Calculated properties

rVV10 predicts that Na2Ti2Sb2O (I4/mmm) has a ΔEf of -1.11 eV per atom. G0W0@HSE06 gives NdN (Fm-3m) (on the r2SCAN structure) (remark: 4f levels left out) a theoretical minimum direct band gap of 0.97 eV. optB86b-vdW predicts that rhombohedral TaAgO3 (R3c) has an atomic volume of 12.2 A^3/atom. Experiment gives TaAgO3 (R3c) a volume of 12.10 Å³/atom (diffraction). DFT-PBE predicts that Lu7CsS11 (Cmce) has a ΔEf of -2.00 eV per atom. DFT-PBEsol predicts that KSi2P3 (C2/c) has an atomic volume of 22.2 A^3/atom. When it is measured, the volume is 22.44 Å³/atom (296 K, diffraction). SCAN gives AlB2-type CrB2 a spin moment per Cr atom of 1.90 Bohr magnetons. Experimentally, CrB2 (P6/mmm) has an ordered moment of 0.5 μB (hexagonal C32 (AlB2-type), single crystal, for Cr, neutron scattering). rVV10 gives delafossite CuLaO2 (remark: without LO-TO splitting) an ω_max(Γ) of 624 cm^-1. In experiments on it, the highest zone-centre phonon is 652 cm⁻¹ (3-layer polytype, powder, Raman). B3LYP predicts that ScGdS3 (Pnma) has a unit-cell parameter a of 7.084 angstrom, a b-axis length of 9.692 angstrom and a lattice parameter c of 6.532 angstrom. Experiment gives ScGdS3 (Pnma) a = 7.036, b = 9.457, c = 6.383 Å (diffraction, on the paper's own axes).